Simulation summary

formula & space group & case & lab value & functional & remark & highest optical phonon frequency at Γ [cm^-1] \\
\hline
BiSCl & P21/m & - & - & r2SCAN+D3(BJ) & without LO-TO splitting & 273 \\
tetragonal Al$_2$BeN$_4$Si & I$\bar{4}$2m & - & - & PBEsol & without LO-TO splitting & 800 \\
Li2Sr2BrCl5 & P1 & - & - & PBEsol & without LO-TO splitting & 285 \\
HgI2 & Cmc21 & at 1 GPa & HgI2 (red, P42/nmc) at ambient pressure: highest zone-centre phonon = 144 cm⁻¹ (single crystal, B1g mode; some weaker modes not observed, Raman) & r2SCAN+D3(BJ) & without LO-TO splitting & 193 \\
trigonal CdHg$_5$Te$_6$ & P3m1 & under uniaxial strain of +1.6% in the [0001] direction & - & Stillinger-Weber (force field) & without LO-TO splitting & 196 \\
tetragonal Cu$_3$MoTi$_4$ & P4/mmm & - & - & MACE-MPA-0 (machine-learned potential) & without LO-TO splitting & 234 \\
cubic GaLiRh$_2$ & Fm$\bar{3}$m & using the LiRh$_2$Al cell parameters & - & PET-OMat-S (machine-learned potential) & without LO-TO splitting & 435 \\
orthorhombic KTe & Pbam & - & - & r²SCAN & without LO-TO splitting & 158 \\
RbRhSe2 & R-3m & - & - & MACE-MPA-0 (machine-learned potential) & without LO-TO splitting & 203 \\
tetragonal FeIr$_2$Rh & I$\bar{4}$m2 & pressure: 4 GPa & - & PBEsol & without LO-TO splitting & 227 \\
hexagonal O$_2$RbSc & P6$_3$/mmc & pressure: 3 GPa & - & BEEF-vdW & without LO-TO splitting & 583 \\
orthorhombic PbW$_5$ & Cmmm & - & - & PBEsol & without LO-TO splitting & 214 \\
rhombohedral Sb$_2$Se$_2$Te & R$\bar{3}$m & [11$\bar{2}$0]–[0001] shear strain: +4.5% & - & rVV10 & without LO-TO splitting & 179 \\
trigonal Cd$_3$MgS$_2$Te$_2$ & P3m1 & pressure: 6 GPa & - & PBEsol & without LO-TO splitting & 411 \\
orthorhombic IrLaPt & Imma & - & - & MACE-MPA-0 (machine-learned potential) & without LO-TO splitting & 176 \\
greenockite (CdS) & - & under uniaxial strain of -2.25% in the [1$\bar{1}$00] direction & CdS (F-43m): highest zone-centre phonon = 246 cm⁻¹ (film, 4.1 nm, 100 K, in situ resonant Raman) & HISS+SOC & without LO-TO splitting & 310 \\
PbSH2 & Cm & - & - & rVV10 & doubtful; without LO-TO splitting & 4186 \\
rhombohedral CaHfO$_6$Sb$_2$ & R3 & using the CaSb$_2$TiO$_6$ cell parameters & - & r²SCAN & without LO-TO splitting & 745 \\
tetragonal Al$_7$Ru & P4/mmm & - & - & HSE06 & without LO-TO splitting & 363 \\
AuAsTe4 & C2/m & - & - & PET-OMat-S (machine-learned potential) & without LO-TO splitting & 160 \\
monoclinic CdCuS$_3$Sc & Cm & using the CuCdGaS$_3$ cell parameters & - & r²SCAN & without LO-TO splitting & 409 \\
orthorhombic In$_6$P$_5$Sb & C222 & - & - & PET-MAD-S 1.6 (machine-learned potential) & without LO-TO splitting & 319 \\
NiCu & R-3m & - & - & PET-OMat-S (machine-learned potential) & without LO-TO splitting & 282 \\
monoclinic CuGe$_3$NiO$_8$ & Cm & - & - & HSE06 & without LO-TO splitting & 763 \\
rock-salt InP & Fm-3m & +1% biaxial strain in the (110) plane & unstrained InP (zinc blende, F-43m): highest zone-centre phonon = 302 cm⁻¹ (confocal micro-Raman) & r²SCAN & without LO-TO splitting & 159 \\
tetragonal AlFeRh$_2$ & P4/mmm & - & - & HSEsol & without LO-TO splitting & 323 \\
tetragonal AsCuPd$_5$ & P4/mmm & - & - & PBEsol & without LO-TO splitting & 247 \\
trigonal Cd$_3$SeTe$_2$ & P$\bar{3}$m1 & - & - & LDA & without LO-TO splitting & 140 \\
rhombohedral ordered In$_{0.5}$Al$_{0.5}$Sb & R3m & using the InGaSb$_2$ cell parameters & - & r²SCAN & without LO-TO splitting & 321 \\
LaSc2Ga3 & P4/mmm & +0.8% biaxial strain in the (001) plane & - & PET-OMAD-S (machine-learned potential) & without LO-TO splitting & 215 \\
rhombohedral Hf$_2$N$_6$TaTi$_3$ & R32 & - & - & SevenNet-l3i5 (machine-learned potential) & without LO-TO splitting & 661 \\
orthorhombic GeO$_8$SiSr$_4$ & F222 & - & - & rigid-ion Morse (force field) & without LO-TO splitting & 880 \\